When tetragonal CsLi$_{2}$TeI in I4mm is calculated with r2SCAN0, the calculated E$_{g}$^dir is 4.597 eV.

We ran DD-r2SCANH on hexagonal Y$_{2}$CN$_{2}$O$_{2}$ in P6$_{3}$/mmc and found that its calculated E$_{g}$^dir is 6.197 eV.

When trigonal CdPbSeTe in P3m1 is calculated with rVV10 (remark: doubtful: the gap is so narrow that the bands may be crossed or inverted), the calculated E$_{g}$^dir is 0.077 eV.

When monoclinic Ag$_{2}$VPO$_{6}$ in C2/m (+1% biaxial strain in the (010) plane) is calculated with PBEsol, the calculated E$_{g}$^dir is 1.544 eV.

We ran r2SCANh on MgZn4S3Te2 in I-4m2 (on the lattice of MgCd4S3Te2) and found that its calculated E$_{g}$^dir is 1.786 eV.

We ran r2SCAN+SOC on trigonal Cd$_{3}$Sn$_{3}$Se$_{5}$Te in P3m1 and found that its calculated E$_{g}$^dir is 1.018 eV.

When beta-InSe in P63/mmc (+2% uniaxial strain along [1-100]) is calculated with DD-r2SCANH, the calculated E$_{g}$^dir is 1.470 eV. Experiment gives unstrained InSe (P63/mmc) a band gap of 1.27 eV (300 K, optical absorption).

We ran LDA on tetragonal BiSeO in I4/mmm (remark: doubtful) and found that its calculated E$_{g}$^dir is 0.636 eV.

When cubic BAs is calculated with DSH, the calculated E$_{g}$^dir is 4.176 eV. In experiments on it, the smallest direct gap is 4.12 eV (zinc blende, 300 K, spectroscopic ellipsometry).

We ran WC on rhombohedral Mg$_{5}$ZnO$_{6}$ in R32 (-1% biaxial strain in the (0001) plane) and found that its calculated E$_{g}$^dir is 2.811 eV.

When monoclinic Cs$_{2}$SrMg$_{2}$S$_{4}$ in C2/m (-1.6% biaxial strain in the (001) plane) is calculated with DD-PBE0, the calculated E$_{g}$^dir is 4.654 eV.

We ran PBE0 on trigonal HfZr$_{2}$S$_{2}$Se$_{4}$ in P3m1 (+1.5% biaxial strain in the (0001) plane, other dimensions held) and found that its calculated E$_{g}$^dir is 2.397 eV.

We ran HISS on tetragonal Au$_{2}$InAlSe$_{4}$ in I-4 and found that its calculated E$_{g}$^dir is 0.846 eV.

When monoclinic GaAl$_{3}$P$_{3}$Sb in Cm (-1% uniaxial strain along [010]) is calculated with PBEsol, the calculated E$_{g}$^dir is 0.198 eV.

When monoclinic BaGeAs$_{2}$O$_{8}$ in C2/m (+0.5% biaxial strain in the (001) plane) is calculated with HSE06, the calculated E$_{g}$^dir is 5.205 eV, the energy relative to the unstrained structure is 0.420 meV/atom and the average in-plane stress (σ$_{xx}$ + σ$_{yy}$)/2 (tensile > 0) is 0.949 GPa.

We ran HSE06 on LaAuSe2 in C2/m (-3% biaxial strain in the (001) plane) and found that its calculated E$_{g}$^dir is 1.894 eV.

When HgSc4As4Se in R3m is calculated with HSE06, the calculated E$_{g}$^dir is 2.203 eV.

We ran PBEsol on rhombohedral CsKH$_{2}$ in R3m and found that its calculated E$_{g}$^dir is 2.509 eV.

When tetragonal Rb$_{2}$MgGeTe$_{4}$ in I-42m is calculated with B3LYP, the calculated E$_{g}$^dir is 2.113 eV.

We ran LDA on rhombohedral MgYScHfO$_{6}$ in R3 (-1.2% biaxial strain in the (0001) plane) and found that its calculated E$_{g}$^dir is 4.597 eV.

When monoclinic Fr$_{2}$Tl$_{2}$I$_{3}$Br in Pm is calculated with HSE06, the calculated E$_{g}$^dir is 3.811 eV.

We ran GW (G₀W₀@PBE) on monoclinic HfZr$_{2}$TiO$_{8}$ in Pm (+1% biaxial strain in the (001) plane) and found that its calculated E$_{g}$^dir is 5.749 eV.

We ran HSEsol on tetragonal AgCuIn$_{2}$S$_{4}$ in I-42m and found that its calculated E$_{g}$^dir is 0.998 eV.

We ran HSE06+D3(BJ) on rhombohedral Cd$_{3}$InAlS$_{6}$ in R3m (on the lattice of Zn3InAlS6) and found that its calculated E$_{g}$^dir is 0.995 eV.

When H2CdO2 in Cm (+3% biaxial strain in the (001) plane, other dimensions held) is calculated with GW (G₀W₀@PBEsol), the calculated E$_{g}$^dir is 3.390 eV.

When monoclinic SrCaO$_{4}$ in C2 (+1.5% biaxial strain in the (001) plane) is calculated with HSE06, the calculated E$_{g}$^dir is 5.579 eV, the energy relative to the unstrained structure is 2.405 meV/atom and the average in-plane stress (σ$_{xx}$ + σ$_{yy}$)/2 (tensile > 0) is 2.094 GPa.

When Au2CS3 in P21/m is calculated with r2SCAN+D3(BJ), the calculated E$_{g}$^dir is 0.738 eV.

We ran DD-r2SCANH on PtO2F2 in P-1 and found that its calculated E$_{g}$^dir is 3.004 eV.

When AgZn3InO5 in P1 is calculated with r2SCAN0, the calculated E$_{g}$^dir is 2.428 eV.

We ran MS2 on tetragonal CdZn$_{2}$SSe$_{2}$ in I-4m2 (on the lattice of MgZn2SSe2) and found that its calculated E$_{g}$^dir is 1.504 eV.

We ran B1WC on orthorhombic Hf$_{2}$TiRu$_{3}$Fe$_{3}$Ge$_{3}$ in Imm2 and found that its calculated E$_{g}$^dir is 1.120 eV.

We ran HSE06 on trigonal YInW$_{2}$O$_{8}$ in P-3m1 and found that its calculated E$_{g}$^dir is 5.306 eV.